DFT results

formula; space group; system; theory; remark; result; measured
Ca3Mg2Fe(CO3)6; P-1; -; r2SCAN+U; -; "density 3.01 g/cm³; energy above competing phases 0 meV/atom"; -
CoPdSn; P4/nmm; -; r²SCAN; -; magnetic moment 0.00 μB per atom; -
trigonal GaSnTaS5; P-3; -; r2SCAN+rVV10; -; "density 5.06 g/cm³; energy above competing phases 60 meV/atom; cohesive energy 4.59 eV/atom; states at Fermi level 0.17 per eV per atom"; -
monoclinic IrAsO4; P21/c; -; r2SCAN+rVV10; -; magnetic moment 0.00 μB per atom; -
Fe4Rh3Pd; Im-3m; transition: Curie; r2SCAN linear response, Monte Carlo; -; Curie temperature by linear response 670 K; -
LaNiGe3; I4mm; -; r²SCAN; -; "shear modulus 52 GPa; Young's modulus 133 GPa"; -
MgSn2As2; I41/amd; -; r2SCAN+rVV10; -; volume 29.0 Å³ per atom; -
rutile manganese(IV) oxide; -; -; r²SCAN; -; formation energy -2.01 eV per atom; formation enthalpy = -520 kJ/mol (pyrolusite, 298 K)
monoclinic MoMn3AlAs4; P21/m; -; r2SCAN+rVV10; the magnetic order is undecided; "largest atomic moment 3.92 μB; magnetisation 0.71 T; size of the spin polarisation at Fermi level 24 %; lead of parallel spins over the best other order -2 meV per magnetic atom"; -
monoclinic Ti3CrCo4Si4 (100); Pm; -; GGA-PBEsol; -; surface energy 2.71 J/m²; -
orthorhombic ZrRuO4; P21212; -; r²SCAN; -; bulk modulus 223 GPa; -
orthorhombic K2CoO3; Cmcm; -; HSE; -; calculated least direct gap 3.11 eV; -
tetragonal dicopper selenide (Cu2Se); P4212; -; r2SCAN+rVV10; -; volume 17.9 Å³ per atom; Cu2Se (F-43m): volume = 16.60 Å³/atom (diffraction)
K2Na2Nb2VMoO12; P4mm; no spin; r²SCAN; -; formation energy -2.50 eV per atom; -
cubic cobalt diphosphide (CoP2); Pa-3; -; r²SCAN; -; "density 5.06 g/cm³; energy above competing phases 253 meV/atom; cohesive energy 4.10 eV/atom; states at Fermi level 0.96 per eV per atom"; CoP2 (monoclinic, P21/c): density = 5.08 g/cm³ (300 K)
tetragonal SrTi2H6; I41md; -; r²SCAN; -; calculated band gap 0.12 eV; -
trigonal PtSeO5; P3; -; r2SCAN+rVV10; -; volume 13.3 Å³ per atom; -
triclinic CoGaTaS5; P1; -; r2SCAN+rVV10; -; volume 19.7 Å³ per atom; -
monoclinic WCuSi2; C2/m; -; r²SCAN; -; volume 13.0 Å³ per atom; -
tetragonal TiMo2Si (001); P42/mmc; -; r²SCAN; -; surface energy 2.63 J/m²; -
tetragonal CaB2C2; P4/mbm; -; HSE; -; calculated band gap 0.00 eV; -
W2RuSi3; P4mm; -; r²SCAN; -; magnetic moment 0.00 μB per atom; -
MgAs2O6; P-31m; (0001) surface; r2SCAN+rVV10; -; surface energy 1.26 J/m²; -
rhombohedral Li6TiSi; R-3m; -; r²SCAN; the magnetic order is undecided; magnetic moment 0.10 μB per atom; -